Computed values

crystal  symmetry  system  method  remark  result  measured
ZrTiO4  Pmn21  (100) surface, 3.9 Å film  rigid-ion Morse (force field)  -  surface energy 0.83 J/m²  -
ordered W₀.₈Mo₀.₂S₂  Cm  Hᵢ⁰, supercell size: 30 atoms  rVV10  -  largest shift of a host atom 0.083 Å  -
Ga₂In₂K(1 0 0)  I4/mmm  t_film = 11.5 Å  GGA-PBE  doubtful  density of states within about 0.2 eV of the Fermi level 0.438 states/eV per atom  -
ordered NbAs₀.₅P₀.₅(0 1 0)  Pc  t_film = 9.6 Å  GGA-PBE  doubtful: it includes the strain energy of another functional's geometry  surface energy 1.85 J/m²  -
ordered KCl₀.₈I₀.₂  C2/m  Kᵢ⁰, supercell size: 30 atoms  r²SCAN+D4  doubtful: the moment doesn't fit the electron count, so bands are partly filled on this k-mesh  net spin moment of the cell 0.556 μB; largest spin moment on one atom 0.012 μB  -
BaSr2Sc2S6  I4mm  -  GGA-PBEsol  -  density 3.532 g/cm³; mean distance to the nearest neighbour 2.586 Å; lattice constant a 4.847 Å; lattice constant c 23.81 Å; mean distance from Ba to its 8 nearest neighbours 3.353 Å; mean distance from Sr to its 8 nearest neighbours 3.195 Å  -
Sn₂TiHfS₈  P1  -  TPSS  -  density of states within about 0.4 eV of the Fermi level 0.132 states/eV per atom  -
R8 Ge  R-3  (11-20) surface, 17.5 Å film, hydrogen-capped  PET-OMAD-S (machine-learned potential)  -  surface energy relative to the bulk and H2 molecules 0.444 J/m²  -
cubic Laves phase Cu₂Mg  -  Oᵢ⁰, in the magnesium-rich limit, using a cell of 24 atoms  GGA-PBE  -  formation energy -1.92 eV  -
Sr4MgZnN4  Cmmm  -  SevenNet-l3i5 (machine-learned potential)  -  bulk modulus 58 GPa  -
Mn₃Nb₃Li₄Te₂O₁₆  Cm  Vac_O⁰ (site 2 of 12), supercell size: 28 atoms  r²SCAN  not the ground state  mean outward shift of the defect site's first shell of neighbours 0.083 Å; largest shift of a host atom 0.360 Å  -
Ti₃N₂(0001)  R3̄c  t_film = 7.2 Å  WC  -  density of states within about 0.2 eV of the Fermi level 0.926 states/eV per atom  -
Pt₂TaSc  Amm2  -  GGA-PBEsol  -  density of states within about 0.2 eV of the Fermi level 0.629 states/eV per atom; mean Fermi velocity 3.309 10⁵ m/s  -
In₃Ni₂(0001)  P3̄m1  t_film = 15.8 Å  r²SCAN  -  density of states within about 0.2 eV of the Fermi level 0.315 states/eV per atom  -
Ru₂TaTi(1 1 0)  P4/mmm  t_film = 8.7 Å  RPBE  -  work function 4.39 eV  -
CaSiGe(112̄0)  R3m  t_film = 7.8 Å  r²SCAN+D3(BJ)  -  density of states within about 0.2 eV of the Fermi level 0.369 states/eV per atom  -
Cu3Au-type Au₃Pd  -  -  r²SCAN  -  density of states within about 0.4 eV of the Fermi level 0.342 states/eV per atom; energy of mixing from Pd and Au in the Fm-3m structure -87.61 meV/atom  -
TiS3  P21/m  -  PBE+D3(BJ)  -  volume 17.8 Å³ per atom  volume 18.12 Å³/atom (293 K, diffraction)
LiNbO3  -  (0001) film, about 9 Å thick, with H for the outermost Li  GGA-PBE  -  ionization potential 7.86 eV  -
YLuO₃(112̄0)  P3m1  t_film = 3.6 Å  BLYP  -  calculated band gap 2.75 eV  -
beta-trisilicon tetranitride(0001)  -  t_film = 4.4 Å  WC  -  electron affinity 4.65 eV  Si3N4 (amorphous): electron affinity 2.1 eV
stishovite (SiO2)  P42/mnm  (001) surface, 5.3 Å film  PBE+D3(BJ)  -  electron affinity 3.60 eV  SiO2 (phase not stated): electron affinity 0.9 eV
Al₄MgCdO₈  F4̄3m  -  SevenNet-0 (machine-learned potential)  -  shear modulus (Hill average) 67.44 GPa; Young's modulus (Hill average) 179.4 GPa; elastic constant C11 225.8 GPa; elastic constant C12 151.3 GPa; elastic constant C44 100.3 GPa; highest zone-centre vibration of the computed cell 815.7 cm⁻¹  -
Li2ZnGe2O6  P2  -  r²SCAN  -  mean electron effective mass 0.43 electron masses  -